In experiments on ZrO2 (P21/c), the static permittivity is 25 (monoclinic). m-zirconium(IV) oxide was studied in DFT-PBEsol, where its low-frequency dielectric constant equals 20.3.
LiC in Immm (+2.4% biaxial strain in the (001) plane, other dimensions held) was studied in DFT-PBEsol, where its low-frequency dielectric constant equals 6.6.
When unstrained CuAlO2 (R-3m) is measured, the static permittivity is 5.5 (single crystal, along c, polarized infrared reflectance). Within DFT-PBEsol, 2H-CuAlO2 in P63/mmc (+2.4% biaxial strain in the (0001) plane) is found to have a low-frequency dielectric constant of 9.5.
zinc germanium dinitride in Pna2₁ (at the lattice parameters of ZnSiN₂) was studied in DFT-PBEsol, where its low-frequency dielectric constant equals 9.1.
Experimentally, NaCl (Fm-3m) has a static permittivity of 5.9 (halite, 100 Hz to 10 MHz). rock-salt NaCl in Fm-3m was studied in DFT-PBEsol, where its low-frequency dielectric constant equals 5.9.
ordered In₀.₅Al₁.₅O₃ in R-3 (at the lattice parameters of GaAl₃O₆) was studied in DFT-r2SCAN, where its low-frequency dielectric constant equals 8.7.
Within DFT-PBEsol, HfNbNO₃ in P2₁ is found to have a low-frequency dielectric constant of 22.7.
strontium acetylide-II in C2/c was studied in DFT-PBE, where its low-frequency dielectric constant equals 9.3.
Within DFT-PBEsol, Sr2ZrTiO6 in I4/m (+1% uniaxial strain along [001]) is found to have a low-frequency dielectric constant of 80.5.
Within DFT-PBEsol, ordered KCl₀.₅Br₀.₅ in R-3m (biaxially strained by -3% in the (0001) plane) is found to have a low-frequency dielectric constant of 5.0.
Experiment gives BN (F-43m) a static permittivity of 7.1 (zincblende). Within DFT-PBEsol, c-boron nitride is found to have a low-frequency dielectric constant of 6.8.
Within DFT-PBE, K₂CdSe₂O₆ in R-3m (under biaxial strain of +1% in the (0001) plane, other dimensions fixed) is found to have a low-frequency dielectric constant of 12.5.